DFT results

1. Mg2CaCl6 (space group C2/m), sheet, 2 layers: hybrid DFT (HSE06) calculated electronic band gap 6.90 eV
2. Ca6AsNSb2 (space group Fm-3m): WC volume per atom 26.5 Å³ per atom
3. YAlO3 (yttrium monoaluminate), slab cut parallel to the (11-20) plane, ≈11 Å thick, O → Se substitution at the outermost O sites: HSE06@PBE CBM depth below vacuum 3.75 eV
4. Ba2SrHfTi2O9 (space group P3m1): WC (remark: doubtful: it includes the strain energy of another functional's geometry) E_mix (ref. Ba3HfTi2O9 and Sr3HfTi2O9, both P-3m1) 3.768 meV atom⁻¹
5. ferroelectric sodium nitrite, neutral Na-site vacancy (VNa), 32-atom supercell: DFT (r2SCAN) total spin magnetic moment of the cell 0.999 μ_B, highest spin moment of any atom 0.237 μ_B
6. Mg2ZnSTe2 (space group P3m1), (11-20) slab, film thickness 6.5 Å: DFT (PBE) mean nearest-neighbor separation 2.546 Å, slab thickness between the outermost nuclei 5.002 Å, shortest interatomic distance 2.331 Å
7. Li4AgCl5 (space group I4/mmm), (100) surface, 3.7 Å film: hybrid DFT (HSE06) CBM depth below vacuum 2.64 eV
8. CdZnO2 (space group P3m1), (11-20) surface, 6.9 Å film: DFT (PBE) valence band maximum below the vacuum level 5.81 eV
9. 2H delafossite copper aluminum dioxide, Ga at the Al position (GaAl), 1/8 substitution: DFT (PBE) cell parameter a 2.900 Å, c lattice constant 11.43 Å, average distance from the dopant site to its 6 nearest neighbors 1.992 Å, ΔV_atom/V_atom 1.447 %
10. Cd2Zn3S3Te2 (space group R3m), Cl substituting for Te (site 2 of 2), 1 in 8: DFT (PBEsol) calculated largest energy gap near the Fermi level 0.275 eV, calculated gap between the highest occupied and lowest unoccupied levels 0.000 eV
11. Sn2H, sheet, with Cl for the outermost H: DFT (PBE) (remark: doubtful) electron work function 6.26 eV
12. Pt2SSe2Te, 2D sheet: PBE+D3(BJ) cell parameter a 3.770 Å, thickness d from the bottommost to the topmost atom 7.714 Å
13. RuCuAl4 (space group I422): PET-OMat-S (machine-learned potential) softest optical mode frequency at q = 0 (negative if unstable) 101.2 cm⁻¹
14. B2 FeRh (space group Pm-3m): revTPSS (remark: doubtful) density of electronic states g(E) within roughly 0.4 eV on either side of the Fermi level 0.838 states/eV per atom, spin polarisation of the electronic states near the Fermi level -70.87 %
15. CdSe (cadmium(II) selenide) (space group P63/mmc), (11-20) slab, film thickness 4.1 Å: PET-OMat-S (machine-learned potential) surface energy per unit area 0.04 J/m2
16. lonsdaleite (C) (space group P63/mmc), (10-10) surface, 4.3 Å film, hydrogen-capped: r2SCAN+D4 (remark: doubtful: it includes the strain energy of another functional's geometry) surface formation energy with respect to the bulk and H2 molecules -0.511 J/m2
17. HfZrP2Cl2 (space group Pm), sheet, 2 layers: HSE06@PBE calculated electronic band gap 1.97 eV
18. dolomite (CaMgC2O6): revTPSS calculated electronic band gap 5.40 eV
19. B1 sodium hydride: hybrid DFT (HSE06) calculated electronic band gap 4.90 eV
20. InN (indium mononitride) (space group Cmc21), S at the N position (SN), 1-in-16 doping, with -2.25% equibiaxial strain parallel to (11-20): DFT (PBEsol) cell parameter a 3.684 Å, b-axis lattice constant 5.992 Å, c lattice constant 5.588 Å, average distance from the dopant site to its 4 nearest neighbors 2.484 Å, ΔV_atom/V_atom 2.302 %
21. CdI2-type stannic selenide, 2D sheet, 4-layer stack: PET-OMat-S+D3(BJ) (machine-learned potential) cleavage energy Ecl 0.40 J/m2
22. AuCu3Sn4 (space group P-3m1): SevenNet-l3i5 (machine-learned potential) single-crystal elastic constant C44 26.70 GPa
23. ordered Cu2Sb0.5As0.5 (space group P4mm), P at the As position (PAs), 1/4 substitution: DFT (PBEsol) density of electronic states g(E) within roughly 0.4 eV on either side of the Fermi level 0.294 states/eV per atom
24. galena (PbS) (space group Fm-3m), neutral S-on-Pb antisite, 32-atom cell: DFT (PBE) (remark: doubtful: the moment doesn't fit the electron count, so bands are partly filled on this k-mesh) total spin magnetic moment of the cell 1.875 μ_B, highest spin moment of any atom 0.455 μ_B
25. SnGe3 (space group R3m), (11-20) surface, 6.3 Å film, hydrogen-capped: DFT (PBEsol) nucleus-to-nucleus film thickness excluding hydrogen atoms 4.272 Å, d_min (non-H atoms only) 2.446 Å
26. RhCuAl2 (space group Pmm2), neutral Rh-site vacancy (VRh) (site 3 of 3), 24-atom supercell: DFT (PBEsol) average outward breathing displacement of the defect's nearest neighbours -0.101 Å, maximum host-atom displacement 0.116 Å
27. Sc2AlN3, slab cut parallel to the (10-10) plane, ~8 Å thick ({211} of the parent cubic lattice): DFT (PBE) cell parameter a 3.101 Å, b-axis lattice constant 7.539 Å, mean nearest-neighbor separation 2.010 Å, thickness d from the bottommost to the topmost atom 6.789 Å
28. fluorite-type AuGa2, (110) slab, film thickness 8.8 Å: PBE+D3 (remark: doubtful: it includes the strain energy of another functional's geometry) surface energy per unit area 1.01 J/m2
29. YTaSe6 (space group Pm): DFT (PBE) (remark: doubtful: it includes the strain energy of another functional's geometry) ΔHf -0.85 eV/atom
30. orthorhombic germanium(II) selenide, 2D sheet, 4-layer stack: SCAN CBM depth below vacuum 3.74 eV; vs experimental value: GeSe (Pnma): electron affinity = 4.27 eV (ionisation energy less the band gap)
31. ZrPtS2Se2, I at the S position (IS) (next to 1 Pt and 2 Zr) in a sheet, 12.5% I substitution: HSEsol (remark: doubtful) calculated largest energy gap near the Fermi level 0.841 eV
32. Ag (metallic silver), (001) slab, film thickness 16.0 Å: SCC-DFTB (tight binding) density of electronic states g(E) within roughly 0.2 eV on either side of the Fermi level 0.331 states/eV per atom